Task: estimate the r2SCAN+U result for Sn₃MnKO₈ in Cm.
Answer: volume 13.2 Å³/atom

Task: estimate the r2SCAN result for Pt₂Zr₂Mg₃ in R-3m.
Answer: volume 19.8 Å³/atom

Task: estimate the r2SCAN+rVV10 result for Sn₂NpCl₈ in C2/m.
Answer: volume 29.0 Å³/atom

Task: estimate the r2SCAN+rVV10 result for C₁₁H₁₆Cu₃N₆OS₃ in P-1.
Answer: volume 11.0 Å³/atom

Task: estimate the r2SCAN result for Zn₉Pd₂Ca in P6/mmm.
Answer: volume 15.9 Å³/atom

Q: What does r2SCAN give for FrSbF₆ in R-3?
A: The volume is 19.0 Å³/atom.

Task: estimate the r2SCAN result for Pd4AuGaP in P4/mmm.
Answer: volume 15.2 Å³/atom

Q: What does r2SCAN give for InAg₂Mg in P6₃/mmc?
A: The volume is 19.7 Å³/atom.

Task: estimate the r2SCAN result for ZrTiRh2Bi2 in Pm.
Answer: volume 21.1 Å³/atom

Q: What does r2SCAN give for Ag₆Ca₅Sr in P2/m?
A: The volume is 25.8 Å³/atom.

Q: What does r2SCAN give for Ir₃Zr₂Ca in P4/mmm?
A: The volume is 18.8 Å³/atom.

Q: What does r2SCAN give for YCo5P3 in Cmcm?
A: The volume is 12.6 Å³/atom.

Task: estimate the r2SCAN result for Hf₃CaBa₄O₁₂ in Im-3m.
Answer: volume 15.2 Å³/atom

Task: estimate the r2SCAN result for MoY₂O₆ in P4₂/mnm.
Answer: volume 13.5 Å³/atom
Experimentally, MoY2O6 (C2/c) has a volume of 12.70 Å³/atom (diffraction).

Q: What does r2SCAN give for Na3YSc2Se6 in C2/m?
A: The volume is 23.9 Å³/atom.

Task: estimate the r2SCAN result for Al₃Nb₄ in P6/mmm.
Answer: volume 16.8 Å³/atom